Calculated properties

We ran HSE06 hybrid DFT on Pb5S3Se2 (space group R-3m) (-4.5% uniaxial strain along [0001], other dimensions held) and found that its theoretical band gap is 0.32 eV.

When MgNb₂O₆ (space group C2/m) (on the lattice of MgV2O6) is calculated with HSE06 hybrid DFT, the theoretical band gap is 5.52 eV. As measured, unstrained MgNb2O6 (Pbcn) has an optical gap of 4.2 eV (single crystal, 15 K, optical absorption edge).

We ran N12 on Al₄As₃In₂N₃ (space group P3m1) and found that its theoretical band gap is 0.00 eV.

We ran M06-SX on GaN₄PZn₂ (space group I4̄) (+2% biaxial strain in the (001) plane) and found that its theoretical band gap is 4.10 eV.

When CaO₅Si₂ (space group C2/c) (on the lattice of CaGe2O5) is calculated with r2SCANh, the theoretical band gap is 5.36 eV.

We ran HSE03 on WVSe2Te2 (space group P3m1) and found that its theoretical band gap is 0.00 eV.

We ran HISS on Ba₈Cd₃Zn (space group C2/m) and found that its theoretical band gap is 0.00 eV.

When CdMg₂S₅Zn₂ (space group R3m) is calculated with DFT-LDA, the theoretical band gap is 1.73 eV.

When Ag₂BaSe₄Si (space group I4̄2m) (+1.5% biaxial strain in the (001) plane, other dimensions held) is calculated with SCAN, the theoretical band gap is 0.54 eV. In experiments on unstrained Ag2BaSe4Si (tetragonal, I-42m), the band gap is 1.83 eV.

We ran HSE06 hybrid DFT on S₃Sc₂ (space group R3̄) and found that its theoretical band gap is 2.44 eV. In experiments on S3Sc2 (Fddd), the band gap is 2.8 eV.

When SrMgZn2Si2 (space group C2/m) is calculated with HSE06 hybrid DFT, the theoretical band gap is 0.00 eV.

When Mo₄Ti₃ (space group R3̄m) is calculated with HSE06 hybrid DFT, the theoretical band gap is 0.00 eV.

We ran GGA-PBEsol on Mg2HgZn2Te5 (space group R3m) (+4.5% shear strain between [0001] and [11-20]) and found that its theoretical band gap is 0.58 eV.

When Ba₅Se₄Te (space group Immm) is calculated with SCAN+rVV10, the theoretical band gap is 2.14 eV.

When Ga₅P₃Sb₂ (space group Imm2) is calculated with HSE06 hybrid DFT, the theoretical band gap is 0.94 eV.

We ran r2SCAN meta-GGA on Mg3Hf2 (space group R-3m) and found that its theoretical band gap is 0.00 eV.

We ran WC on tetragonal zircon BiVO4 (space group I41/amd) and found that its theoretical band gap is 2.47 eV.

We ran r2SCAN+D3(BJ) on AsSeCl (space group P3m1) (at 2 GPa) and found that its theoretical band gap is 1.23 eV.

We ran r2SCAN0 on Al₅AsP₃Sb (space group R3m) and found that its theoretical band gap is 1.51 eV.

We ran HSE06 hybrid DFT on B₄Pd (space group R3̄m) and found that its theoretical band gap is 0.00 eV.

We ran rev-vdW-DF2 on SeSn₂Te₃Zn₂ (space group R3m) and found that its theoretical band gap is 0.00 eV.

When Nb3VP4 (space group P3m1) is calculated with HSE06 hybrid DFT, the theoretical band gap is 0.00 eV.

When Al₄GaN₂P₃ (space group I4̄m2) (+1.6% biaxial strain in the (001) plane, other dimensions held) is calculated with HISS+SOC, the theoretical band gap is 1.08 eV.

We ran r2SCAN+D4 on AlGaN₂ (space group R3̄m) (at 6 GPa) and found that its theoretical band gap is 2.82 eV.

When SSe₅Zr₃ (space group P31m) is calculated with HSE06+D3, the theoretical band gap is 1.13 eV.

We ran DFT-LDA on Pb2CdS2Se (space group Cm) (+3% biaxial strain in the (001) plane) and found that its theoretical band gap is 0.65 eV.

We ran evGW@r2SCAN on AuGaHf (space group F4̄3m) and found that its theoretical band gap is 0.85 eV.

When KAcPH (space group P4/nmm) is calculated with DD-r2SCANH, the theoretical band gap is 1.62 eV.

When MgZr2Rh (space group P4mm) (at 6 GPa) is calculated with r2SCAN meta-GGA, the theoretical band gap is 0.00 eV.

When Sc3Cu2Zn (space group P4/mmm) (+1% uniaxial strain along [110], other dimensions held) is calculated with HSE06 hybrid DFT, the theoretical band gap is 0.00 eV.

When TaTiW (space group Imma) (on the lattice of ZrTiW) is calculated with GGA-PBEsol, the theoretical band gap is 0.00 eV.

When PtWZr₆ (space group I4/mmm) (-2.4% uniaxial strain along [110], other dimensions held) is calculated with HSE06 hybrid DFT, the theoretical band gap is 0.00 eV.